Simulation summary

Experiment gives GeTe (distorted rock salt, R3m) a band gap of 0.6 eV. We ran r²SCAN+D4 on GeTe (germanium(II) telluride) (P6_3/mmc) and found that its theoretical VBM–CBM gap is 0.0 eV.
When Tl2TiO2F2 (I4/mmm) is calculated with HSE06, the theoretical VBM–CBM gap is 3.0 eV.